First-principles data

[r2SCAN] Hf3MoN4 (space group I4/mmm): volumetric mass density = 12.66 g/cm3, mean nearest-neighbour distance = 2.210 Å, cell length a = 4.498 Å, c-axis length = 8.913 Å, avg. NN distance at the Mo site (6 neighbors) = 2.261 Å
[r2SCAN] SrPdAs (space group P63/mmc): volumetric mass density = 6.257 g/cm3, mean nearest-neighbour distance = 2.762 Å, cell length a = 4.281 Å, c-axis length = 8.994 Å, avg. NN distance at the Pd site (3 neighbors) = 2.472 Å [experimental value: a = 4.242, c = 9.01 Å (295 K, powder XRD)]
[r2SCAN] ScInSnAl (space group Pmmm): volumetric mass density = 5.948 g/cm3, mean nearest-neighbour distance = 3.022 Å, cell length a = 4.249 Å, unit cell dimension b = 4.297 Å, c-axis length = 4.670 Å, avg. NN distance at the Sn site (12 neighbors) = 3.117 Å
[r2SCAN] ordered Si0.5Ge0.5 (space group Pmma): volumetric mass density = 3.920 g/cm3, mean nearest-neighbour distance = 2.385 Å, cell length a = 3.922 Å, unit cell dimension b = 3.927 Å, c-axis length = 5.541 Å, minimum Si–neighbor distance d_min = 2.368 Å
[HSE06] cubic antiperovskite Ca3GeO (space group Pm-3m), +1.5% uniaxial strain along [001]: volumetric mass density = 3.271 g/cm3, mean nearest-neighbour distance = 2.556 Å, minimum first-shell coordination distance d_min of O = 2.353 Å, longest center-to-vertex distance in the O coordination polyhedron = 2.394 Å, ⟨ε_⊥⟩ = -0.236 %
[r2SCAN] HfZrGa (space group P6_3/mmc): volumetric mass density = 9.615 g/cm3, mean nearest-neighbour distance = 2.826 Å, cell length a = 4.818 Å, c-axis length = 5.833 Å, avg. NN distance at the Ga site (11 neighbors) = 3.002 Å
[HSE06] Li3POSe3 (space group Cm): volumetric mass density = 3.245 g/cm3, mean nearest-neighbour distance = 1.967 Å, cell length a = 8.251 Å, unit cell dimension b = 8.163 Å, c-axis length = 6.103 Å, cell angle beta (conventional cell) = 130.7 degrees
[r2SCAN] Nb4C3N (space group P4/mmm): volumetric mass density = 7.867 g/cm3, mean nearest-neighbour distance = 2.225 Å, cell length a = 3.154 Å, c-axis length = 8.950 Å, avg. NN distance at the Nb site (6 neighbors) = 2.232 Å
[r2SCAN] Hf8TeSeS2 (space group Imm2): volumetric mass density = 11.32 g/cm3, mean nearest-neighbour distance = 2.730 Å, cell length a = 3.436 Å, unit cell dimension b = 24.34 Å, c-axis length = 5.959 Å, average distance between Se and its 6 nearest neighbours = 2.803 Å
[r2SCAN] Ga4Al3N4As3 (space group R3m): volumetric mass density = 4.863 g/cm3, mean nearest-neighbour distance = 2.075 Å, cell length a = 3.509 Å, c-axis length = 61.55 Å, avg. NN distance at the N site (4 neighbors) = 2.056 Å
[r2SCAN] Pd4AuCuSn2 (space group Amm2): volumetric mass density = 11.86 g/cm3, mean nearest-neighbour distance = 2.757 Å, cell length a = 4.619 Å, unit cell dimension b = 5.823 Å, c-axis length = 9.616 Å, avg. NN distance at the Pd site (12 neighbors) = 2.843 Å
[r2SCAN] CdInPTe (space group R3m): volumetric mass density = 5.336 g/cm3, mean nearest-neighbour distance = 2.620 Å, cell length a = 4.344 Å, c-axis length = 22.04 Å, avg. NN distance at the Te site (4 neighbors) = 2.813 Å
[r2SCAN] SnGe5S2Te4 (space group Cm), -2% axial strain in the [100] direction (remark: doubtful: the cells may differ in a second way, such as a distortion that only some of them made, so their differences needn't come from the stated change): volumetric mass density = 5.265 g/cm3, mean nearest-neighbour distance = 2.644 Å, minimum first-shell coordination distance d_min of Te = 2.788 Å, longest center-to-vertex distance in the Te coordination polyhedron = 3.808 Å, ⟨ε_⊥⟩ = 3.421 %
[PBEsol] GdYIr3Ga (space group R3m): volumetric mass density = 14.07 g/cm3, mean nearest-neighbour distance = 2.691 Å, average distance between Y and its 16 nearest neighbours = 3.150 Å, average distance between Gd and its 16 nearest neighbours = 3.150 Å
[r2SCAN] Cs2NaInBr3Cl3 (space group Fmm2): volumetric mass density = 3.861 g/cm3, mean nearest-neighbour distance = 2.850 Å, cell length a = 10.60 Å, unit cell dimension b = 11.15 Å, c-axis length = 10.91 Å, average distance between Cl and its 2 nearest neighbours = 2.650 Å
[r2SCAN] A15 Nb3Si, -0.5% axial strain in the [110] direction: volumetric mass density = 7.701 g/cm3, mean nearest-neighbour distance = 2.619 Å, minimum first-shell coordination distance d_min of Si = 2.844 Å, longest center-to-vertex distance in the Si coordination polyhedron = 2.851 Å, ⟨ε_⊥⟩ = 0.171 % [experimental value: unstrained Nb3Si (Ni3P type): density = 7.3 g/cm³]
[r2SCAN] NiPdGaAl (space group F-43m): volumetric mass density = 8.270 g/cm3, mean nearest-neighbour distance = 2.575 Å, cell length a = 5.946 Å, avg. NN distance at the Pd site (8 neighbors) = 2.575 Å
[r2SCAN] La4SeO (space group Cm): volumetric mass density = 5.852 g/cm3, mean nearest-neighbour distance = 2.644 Å, cell length a = 26.45 Å, unit cell dimension b = 3.958 Å, c-axis length = 7.331 Å, cell angle beta (conventional cell) = 105.8 degrees
[r2SCAN] TiGeO4 (space group Cmmm): volumetric mass density = 5.143 g/cm3, mean nearest-neighbour distance = 1.909 Å, cell length a = 6.389 Å, unit cell dimension b = 6.425 Å, c-axis length = 2.902 Å, avg. NN distance at the Ti site (6 neighbors) = 1.953 Å
[r2SCAN] Mn2IrIn (space group F-43m) (remark: not the ground state): volumetric mass density = 10.88 g/cm3, mean nearest-neighbour distance = 2.744 Å, cell length a = 6.338 Å, avg. NN distance at the Ir site (8 neighbors) = 2.744 Å
[r2SCAN] Cd3HgSSeTe2 (space group Amm2): volumetric mass density = 6.029 g/cm3, mean nearest-neighbour distance = 2.662 Å, cell length a = 4.467 Å, unit cell dimension b = 8.928 Å, c-axis length = 12.49 Å, average distance between Hg and its 4 nearest neighbours = 2.733 Å
[r2SCAN] RbNaBe2P2 (space group P4mm): volumetric mass density = 2.619 g/cm3, mean nearest-neighbour distance = 2.523 Å, cell length a = 3.817 Å, c-axis length = 8.199 Å, avg. NN distance at the Be site (4 neighbors) = 2.276 Å
[r2SCAN] ZnAl2SiN4 (space group I-42m): volumetric mass density = 4.092 g/cm3, mean nearest-neighbour distance = 1.821 Å, cell length a = 4.408 Å, c-axis length = 8.498 Å, avg. NN distance at the Si site (4 neighbors) = 1.750 Å
[r2SCAN] Rb2Li2SrP2 (space group R-3m): volumetric mass density = 2.341 g/cm3, mean nearest-neighbour distance = 2.921 Å, cell length a = 4.527 Å, c-axis length = 40.09 Å, avg. NN distance at the Rb site (11 neighbors) = 3.884 Å